Simulation summary

Crystal; Space group; System; measured; Method; Remark; Result
CoSiC; F-43m, No. 216; -; -; PET-OMat-S (machine-learned potential); -; volume 10.5 Å³ per atom
ZnPbO2; P4mm, No. 99; -3% uniaxial strain along [100]; -; rev-vdW-DF2; -; "cell length c 4.076 angstrom; crystal density 7.737 g/cm3; mean distance to the closest neighbouring atom 2.109 angstrom; minimum first-shell coordination distance d_min of O 1.993 angstrom; longest O bond length in the first coordination shell 2.078 angstrom; ⟨ε_⊥⟩ 1.471 %"
Fe4CoNi3; I4/mmm, No. 139; -; -; PW91; -; net magnetization 1.63 μB/atom
NiO2; R-3m, No. 166; -; -; LDA (VWN); -; calculated smallest direct gap 1.069 eV
Sr2ScTaO6; P4/mmm, No. 123; -; -; PET-OMAD-S (machine-learned potential); -; volume 13.1 Å³ per atom
PbSnSSe; Amm2, No. 38; +1.6% uniaxial strain along [100], other dimensions held; -; vdW-DF-C09; doubtful; CBM effective mass 0.13 m_e
SnGeSiO6; P2, No. 3; -; -; mBJ; -; calculated E_g 5.14 eV
Zn3CO; R32, No. 155; -; -; HSE06@PBE; -; calculated smallest direct gap 2.530 eV
TaCo2Al; P4/mmm, No. 123; -; -; SevenNet-l3i5 (machine-learned potential); doubtful: it relaxed to a cell whose proportions differ from the given one's by over 8%; volume 13.0 Å³ per atom
Pt3Pd2Ni2; R3m, No. 160; -; -; PW91; -; net magnetization 0.37 μB/atom
CaCd2PSb; P3m1, No. 156; on the lattice of SrCd2PSb; -; PBEsol; -; "mean distance to the closest neighbouring atom 2.831 angstrom; average distance from the Ca site to its 12 nearest neighbors 3.494 angstrom"
NbWO5; Pm, No. 6; at 12 GPa; -; PBE; -; volume 12.7 Å³ per atom
Ti2CS; P63/mmc, No. 194; at 2 GPa; Ti2CS (P63/mmc) at ambient pressure: volume = 12.49 Å³/atom (diffraction); PBE; -; volume 12.4 Å³ per atom
SnWSe4; P2/m, No. 10; at 4 GPa; -; vdW-DF-C09; -; DOS within ~0.2 eV of E_F 0.394 states/eV per atom
Fe4PtNi3; P4/mmm, No. 123; -; -; EAM (force field); -; bulk modulus K 154 GPa
orthorhombic perovskite BaTiO3; -; +1% uniaxial strain along [010]; unstrained BaTiO3 (tetragonal, P4mm): smallest direct gap = 3.05 eV (single crystal, 298 K, from k^2 extrapolation, optical absorption edge); GW (G0W0 from PBE); -; calculated smallest direct gap 4.717 eV
Pb6C5Ge; P3m1; -; -; r²SCAN+rVV10; -; volume 20.5 Å³ per atom
ScAl2N3; Cm, No. 8; +1.2% uniaxial strain along [100]; -; PBE; -; volume 12.0 Å³ per atom
NaSi; C2/c, No. 15; +2.4% biaxial strain in the (001) plane, other dimensions held; -; PBEsol; -; "mean distance to the closest neighbouring atom 2.671 angstrom; minimum first-shell coordination distance d_min of Si 2.397 angstrom; longest Si bond length in the first coordination shell 2.480 angstrom"
MgTaReZn; F-43m, No. 216; -; -; PBEsol; -; "crystal density 12.09 g/cm3; mean distance to the closest neighbouring atom 2.731 angstrom; length of lattice vector a 6.307 angstrom; average distance from the Mg site to its 8 nearest neighbors 2.731 angstrom"
Pb2ZrNbO6; Pmm2, No. 25; -; -; SevenNet-0 (machine-learned potential); -; volume 14.6 Å³ per atom
GaBAsSb; R3m; at 2.5 GPa; -; PET-OMAD-S (machine-learned potential); -; volume 18.9 Å³ per atom
CaCN2; R-3m, No. 166; -2.4% uniaxial strain along [11-20]; -; PBE; -; "directional harmonic mean hole mass ⟨1/m_h*⟩⁻¹ 0.864 m_e; strain energy E_s 2.208 meV/atom; uniaxial stress σ (positive in tension) -1.930 GPa"
SnGe7; R3m, No. 160; -; -; PBEsol; -; DOS within ~0.2 eV of E_F 0.054 states/eV per atom